Simulation summary

GFN1-xTB (tight binding) gives gallium(III) arsenide (GaAs) [P6_3/mmc, hexagonal] a θ_D^el of 199.2 K. Experiment gives GaAs (F-43m) a Debye temperature of 362 K (273.2 K, calorimetric).
GGA-PBE predicts that FeMn2 [P-3m1] (remark: doubtful) has a θ_D^el of 603.5 K.
GGA-PBEsol predicts that SnTiSi2O8 [I-4m2] has a θ_D^el of 692.9 K.
MACE-MPA-0 (machine-learned potential) gives MnMg2S3 [I-4m2] a θ_D^el of 296.7 K.
GGA-PBEsol predicts that yttrium tantalate (YTaO4) [Pmn2_1, orthorhombic] has a θ_D^el of 250.1 K.
GGA-PBEsol gives niobium monosulfide (NbS) [P-6m2, hexagonal] a θ_D^el of 533.0 K.
MACE-MPA-0 (machine-learned potential) predicts that GeSn2N4 [Pm, monoclinic] has a θ_D^el of 341.5 K.
GGA-PBEsol gives Mg5ZnSe6 [C2/m, monoclinic] a θ_D^el of 370.8 K.
GGA-PBEsol gives TiCo [Pm-3m, cubic] (in the TiOs lattice) a θ_D^el of 400.0 K. Experimentally, unstrained TiCo (Pm-3m) has a Debye temperature of 400 K (from elastic constants, quoted from Siethoff).
PET-MAD-S 1.6 (machine-learned potential) gives Al3PAs2 [Imm2, orthorhombic] a θ_D^el of 423.3 K.
r²SCAN gives TaMoC2 [P4/mmm, tetragonal] a θ_D^el of 631.9 K.
GGA-PBE gives ZnTlScO4 [R3m] a θ_D^el of 358.0 K.